According to PBEsol, Mg2PdAl (P4/mmm) has a cell volume per atom of 16.7 Å^3/atom.
At the r2SCAN level, tetragonal ordered MnFe$_{2}$Si$_{0.5}$Ge$_{0.5}$ (P4/mmm, no. 123) (remark: doubtful: it relaxed to a cell whose proportions differ from the given one's by over 8%) shows a cell volume per atom of 11.7 Å^3/atom.
According to PBEsol, tetragonal CoFe$_{5}$Ni$_{2}$Pd$_{2}$ (P4/mmm, no. 123) has a cell volume per atom of 11.8 Å^3/atom.
According to PBEsol, orthorhombic AlNbO$_{6}$Pb$_{2}$ (Amm2, no. 38) has a cell volume per atom of 12.2 Å^3/atom.
In experiments on Al5Mo (P321), the volume is 15.45 Å³/atom (diffraction). At the HSE06 level, trigonal Al$_{5}$Mo (P321, no. 150) shows a cell volume per atom of 15.2 Å^3/atom.
At the PBEsol level, cubic Lu$_{2}$Mn$_{2}$O$_{7}$ (Fd$\bar{3}$m, no. 227) (at a pressure of 4 GPa) shows a cell volume per atom of 10.4 Å^3/atom.
According to MS1, tetragonal NbO$_{5}$V (P4/nmm, no. 129) has a cell volume per atom of 13.8 Å^3/atom.
At the PBEsol level, tetragonal FeMn$_{3}$Ti$_{4}$ (P4/mmm, no. 123) (+3% isotropic strain within the (100) plane) shows a cell volume per atom of 13.1 Å^3/atom.
At the HSE06 level, rhombohedral Mg$_{2}$Pb$_{3}$Se$_{5}$ (R$\bar{3}$m, no. 166) (+2% isotropic strain within the (11$\bar{2}$0) plane) shows a cell volume per atom of 26.2 Å^3/atom.
At the HSE06 level, cubic BaO$_{6}$ScSrTi (F$\bar{4}$3m, no. 216) shows a cell volume per atom of 13.2 Å^3/atom.
According to HSE06, cubic F$_{3}$GaV (Pm$\bar{3}$m, no. 221) has a cell volume per atom of 14.2 Å^3/atom.
According to r2SCAN, orthorhombic ordered Zn$_{0.6}$Hg$_{0.4}$S$_{0.8}$Te$_{0.2}$ (Imm2, no. 44) (-1.6% isotropic strain within the (001) plane) has a cell volume per atom of 23.4 Å^3/atom.